r2SCAN+rVV10 gives KLa4Ti12Bi18 (space group C2/m) (remark: the magnetic order is undecided) a total magnetic moment per atom of 0.03 μB/atom.

DFT (r2SCAN) predicts that orthorhombic Sm2TiO5 has a volume of 14.2 Å3/atom.

DFT (r2SCAN) predicts that the (001) facet of ScTi5N4 (space group Pmmm) has a γ_surf of 1.86 J/m^2.

r2SCAN+rVV10 gives the (100) facet of Er3CoI3 (space group P2_1/m) (without spin polarization) a WF of 3.72 eV.

r2SCAN+rVV10 predicts that BiAs3O6 (space group P2_12_12) has a total magnetic moment per atom of 0.00 μB/atom.

r2SCAN+rVV10 predicts that Ru2In3 (space group I4/mmm) has a density of 10.42 g/cm³, a decomposition energy ΔEd (compound minus competing phases) of 178 meV/atom, a cohesive energy of the solid of 4.27 eV/atom and a D(EF) of 0.34 per eV per atom.

DFT (r2SCAN) gives ZrAl2 (space group P6/mmm) a compression modulus of 115 GPa.

DFT (r2SCAN) gives MnRu2Ga3 (space group P4/mmm) a total magnetic moment per atom of 0.00 μB/atom.

DFT (r2SCAN) gives Rb2ZnSnO4 (space group Pca2_1) a density of 4.85 g/cm³, a decomposition energy ΔEd (compound minus competing phases) of 36 meV/atom and a cohesive energy of the solid of 3.87 eV/atom.

HSEsol gives In32Sn7TeS32 (space group R3) a total magnetic moment per atom of 0.00 μB/atom.

DFT (r2SCAN) predicts that Ti7Tl2Ga2B8 (space group Pmn21) has a shear modulus G of 112 GPa and a Young's modulus E of 273 GPa.

DFT (r2SCAN) predicts that Mg9PtAu8Sn5Ge4 (space group I-4m2) has a total magnetic moment per atom of 0.00 μB/atom.

DFT (r2SCAN) gives the (100) surface of TiSi2O6 (space group P43212) a γ_surf of 1.42 J/m^2.

Measurements on HfGeO4 (I41/a) find a volume of 10.34 Å³/atom (diffraction). DFT (r2SCAN) gives HfGeO4 (space group C2) a volume of 10.4 Å3/atom.

r2SCAN+rVV10 predicts that NaYSnO4 (space group Pnma) has a total magnetic moment per atom of 0.00 μB/atom.

r2SCAN+rVV10 gives CsNb3Ge5 (space group P6/mmm) a volume of 21.1 Å3/atom.

DFT (r2SCAN) gives Ti3VC4 (space group Pm-3m) a total magnetic moment per atom of 0.00 μB/atom.

DFT (r2SCAN) gives Ru2TaO6 (space group Cmmm) a heat of formation of -1.84 eV/atom.

DFT-PBEsol gives Y2NiSi3 (space group Fddd) an average energy of a set of vacancies of 2.42 eV.

r2SCAN+rVV10 predicts that CsCuTiSeS2 (space group P2_1) has a volume of 26.7 Å3/atom.

hybrid DFT (HSE06) gives Bi3GaMo2O12 (space group P-4) a calculated bandgap of 3.59 eV.

DFT-PBEsol gives SrCaCu4 (space group Imm2) a volume of 18.8 Å3/atom.

In the lab, Nb3Bi (A15, Pm-3n) shows a band gap of 0 eV (a metal, no gap). DFT (r2SCAN) gives Nb3Bi (space group P4/nmm) a calculated bandgap of 0.00 eV.

DFT (r2SCAN) gives TaCo2Ir (space group I4/mmm) a shear modulus G of 125 GPa and a Young's modulus E of 319 GPa.